r²SCAN predicts that TlAlO2 (space group R32) has an electronic contribution to the dielectric constant of 4.91, a lowest zone-centre optical mode frequency of 65 cm⁻¹ and a frequency of the highest optical mode at the Γ point (LO–TO splitting included) of 911 cm⁻¹. r²SCAN gives SmZr2F11 (space group Ibam) an electronic contribution to the dielectric constant of 2.34, a frequency of the lowest-lying optical mode of 29 cm⁻¹, a frequency of the highest optical mode at the Γ point (LO–TO splitting included) of 656 cm⁻¹, a maximum refractive index n over all polarization directions of 1.54 and a largest principal component of the Born dynamical charge on zirconium of 5.48 e. r²SCAN gives Bi4CdTe7 (space group P-3m1) an electronic contribution to the dielectric constant of 22.12. r²SCAN predicts that low-cristobalite AlPO4 (space group C2221) has an electronic contribution to the dielectric constant of 2.15, a lowest zone-centre optical mode frequency of 49 cm⁻¹ and a frequency of the highest optical mode at the Γ point (LO–TO splitting included) of 1259 cm⁻¹. In the lab, AlPO4 (P3221) shows an electronic permittivity of 2.35 (along c, optical value quoted from Weber's handbook). r²SCAN gives YB3O6 (space group P-6m2) an electronic contribution to the dielectric constant of 2.23, a lowest zone-centre optical mode frequency of -47 cm⁻¹ and a frequency of the highest optical mode at the Γ point (LO–TO splitting included) of 1539 cm⁻¹. r²SCAN gives TlNbWO6 (space group Ima2) an electronic contribution to the dielectric constant of 4.96, a lowest zone-centre optical mode frequency of 12 cm⁻¹ and a frequency of the highest optical mode at the Γ point (LO–TO splitting included) of 980 cm⁻¹. r²SCAN predicts that Na3LuF6 (space group R3) has an electronic contribution to the dielectric constant of 1.92, a lowest zone-centre optical mode frequency of 133 cm⁻¹ and a frequency of the highest optical mode at the Γ point (LO–TO splitting included) of 476 cm⁻¹. r²SCAN predicts that Ba2HfO4 (space group I4/mmm) has an electronic contribution to the dielectric constant of 4.07, a lowest zone-centre optical mode frequency of 86 cm⁻¹, a frequency of the highest optical mode at the Γ point (LO–TO splitting included) of 640 cm⁻¹ and an average frequency ω_avg of the polar lattice vibrations of 138 cm⁻¹. r²SCAN predicts that TaO2(ClO2) (space group P21/m) has an electronic contribution to the dielectric constant of 4.14. r²SCAN gives NaPF6 (space group Fm-3m) an electronic contribution to the dielectric constant of 1.66. r²SCAN predicts that KNa2PO4 (space group I-42m) has an electronic contribution to the dielectric constant of 2.30, a frequency of the lowest-lying optical mode of 133 cm⁻¹, a frequency of the highest optical mode at the Γ point (LO–TO splitting included) of 1079 cm⁻¹ and a 1/ε∞ − 1/ε_0 of 0.275. r²SCAN predicts that PbB2O3F2 (space group P31m) has an electronic contribution to the dielectric constant of 3.24, a lowest zone-centre optical mode frequency of 101 cm⁻¹, a frequency of the highest optical mode at the Γ point (LO–TO splitting included) of 1143 cm⁻¹ and an average frequency ω_avg of the polar lattice vibrations of 118 cm⁻¹. r²SCAN gives magnesium telluromolybdate (space group P21212) an electronic contribution to the dielectric constant of 4.23. r²SCAN gives stillwellite-type strontium borophosphate an electronic contribution to the dielectric constant of 2.73. r²SCAN predicts that Ca2YAgSe4 (space group Cmmm) has an electronic contribution to the dielectric constant of 6.33. r²SCAN predicts that KNb(BO3)2 (space group R-3c) has an electronic contribution to the dielectric constant of 3.46.